DFT results

compound  space group  case  theory  remark  result  experiment
CsRbPbZn2S4  #8  -  mTASK  -  mean electron effective mass 0.49 electron masses  -
Sc2Co3Ga  #166  -  HSE06  -  bulk modulus 148 GPa  -
LuScB2O6  #148  -0.5% [0001] uniaxial strain  PET-OMat-S (machine-learned potential)  -  lowest optical phonon at the zone centre (negative if imaginary) 137.0 cm⁻¹  -
Ni4InSn7  #215  -  HSE06  -  calculated band gap 0.00 eV  -
PbAs2Te4  #166  with the lattice vectors of GeAs2Te4  optB88-vdW  -  lowest optical phonon at the zone centre (negative if imaginary) 42.62 cm⁻¹  -
ordered CuGa0.5Al0.5O2  #187  -  r2SCAN  -  lattice constant a 2.905 Å; lattice constant c 22.75 Å; density 5.748 g/cm³; mean distance to the nearest neighbour 1.878 Å  -
CoCu7  #225  -  TM  not the ground state  calculated band gap 0.00 eV  -
YNi3Si2  #65  -  PBEsol  -  calculated band gap 0.00 eV  -
Rb2NbSeCl5  #107  -  HSE06  -  calculated band gap 2.58 eV  -
Cu2SiO3  Cmc21  +0.8% biaxial strain in the (100) plane  r2SCAN+D3(BJ)  -  volume 12.4 Å³ per atom  -
MoCd4  Im-3m  -  MACE-MPA-0 (machine-learned potential)  -  bulk modulus 50 GPa  -
Cd2HgS2Te  #44  -1.5% equibiaxial strain in (010)  PBEsol  -  energy relative to the unstrained cell 3.099 meV/atom; mean in-plane stress, positive in tension -1.188 GPa  -
TaNb5Si4  P4/m  -  PET-OMat-S (machine-learned potential)  -  formation energy -0.65 eV per atom  -
MnAu5  #189  -  PBEsol  -  density of states within about 0.2 eV of the Fermi level 0.435 states/eV per atom; spin polarisation near the Fermi level -30.87 %; largest spin moment on one atom 4.091 μB  -
ZrTaIr2  #6  -  HSE06  -  calculated band gap 0.00 eV  -
NiAs-type MgTe  P63/mmc  +4.5% shear strain between [1-100] and [11-20]  LDA  -  static dielectric constant 19.0  unstrained MgTe (β, wurtzite, P63mc): static permittivity = 6.1
ordered Ba0.5Sr0.5NbO3  #225  -  HSE06  -  bulk modulus 193 GPa  -
ordered Ba0.5Ca0.5Pd2Zn2  #65  -  PBEsol  -  density 7.397 g/cm³; mean distance to the nearest neighbour 2.674 Å; lattice constant a 5.928 Å; lattice constant b 11.05 Å; lattice constant c 5.924 Å; mean distance from Ca to its 16 nearest neighbours 3.352 Å  -
B5P3NSb  #160  -  r2SCAN  -  volume 11.8 Å³ per atom  -
cubic VFeSb  -  -  PBEsol0  -  calculated smallest direct gap 2.813 eV  -
ordered BeCd0.5Zn0.5Te2  #156  -  r2SCAN+D3(BJ)-ATM  without LO-TO splitting  highest zone-center phonon frequency 486 cm⁻¹  -
Hf2Zr2CN3  #99  -  PBEsol  -  volume 11.8 Å³ per atom  -
BaSiN2  #122  -  PBEsol  -  calculated band gap 2.19 eV  BaSiN2 (Cmce): optical gap = 4.1 eV (roughly, at an unstated temperature)
BeZn3S4  #160  +1.6% [1-100] uniaxial strain  PBE0  -  calculated smallest direct gap 4.440 eV  -